Simulation summary

PET-MAD-S 1.6 (machine-learned potential) run on Al4GeSb2Se (space group I-42m), on the lattice of Ga4GeSb2Se finished: compression modulus = 56 GPa
rev-vdW-DF2 run on BrI (space group Cmcm), started as Cmc21 finished: density = 4.667 g/cm3, mean nearest-neighbour distance = 2.776 Å, length of lattice vector c = 8.759 Å, minimum nearest-neighbour distance for I = 2.776 Å [measured: BrI (Cmc21): density 4.4157 g/cm³ (273 K)]
BEEF-vdW run on rhombohedral Bi2GaS6Sb (space group R3m) finished: directional harmonic mean hole mass ⟨1/mh*⟩⁻¹ = 1.171 m_0
r2SCAN meta-GGA run on cubic Au9In4 (space group P-43m), under biaxial strain of -1.5% in the (001) plane finished: density = 15.22 g/cm3, mean nearest-neighbour distance = 2.806 Å, smallest first-neighbour distance of indium = 2.790 Å, maximum distance from In to its first-shell neighbors = 3.203 Å, lattice strain perpendicular to the (001) planes = 2.128 % [measured: unstrained Au9In4 (Al4Cu9 type, P-43m): density 15.6 g/cm³]
HSE06 hybrid DFT run on RbYbSe2 (space group R-3m), +1% biaxial strain in the (0001) plane (remark: doubtful: two programs disagree under PBEsol) finished: a = 4.192 Å, mean nearest-neighbour distance = 2.997 Å, smallest first-neighbour distance of selenium = 2.852 Å, maximum distance from Se to its first-shell neighbors = 2.852 Å [measured: unstrained RbYbSe2 (R-3m): a = 4.137, c = 23.643 Å (single crystal, 200 K, single-crystal X-ray diffraction)]
WC run on orthorhombic Ca2CdTe3 (space group Immm) finished: volume per atom = 30.0 Å³/atom
HSE06 hybrid DFT run on trigonal Al10TiW (space group P312), +1.5% biaxial strain in (0001), no Poisson relaxation (remark: doubtful) finished: largest single-site spin moment (m_max) = 0.888 μ_B
DD-r²SCANH run on orthorhombic B6CNa (space group Amm2), +3% biaxial strain in (001), no Poisson relaxation (remark: doubtful: the k-points may have missed a band edge, or a crossing of bands) finished: calculated band gap Eg = 2.51 eV
DFT (PBEsol) run on Fe3N (space group P6322), spins up-up-down-down finished: mean nearest-neighbour distance = 1.877 Å
HSE06 hybrid DFT run on TeSeO4 (space group Ima2), -4.5% biaxial strain in the (100) plane finished: calculated band gap Eg = 3.82 eV
DFT (PBEsol) run on cubic Cr3In4Mn4Mo4W (space group P-43m) finished: volume per atom = 14.5 Å³/atom
r²SCAN+D3(BJ) run on 4Hb-Se2Ta finished: volume per atom = 21.9 Å³/atom [measured: volume 21.75 Å³/atom (diffraction)]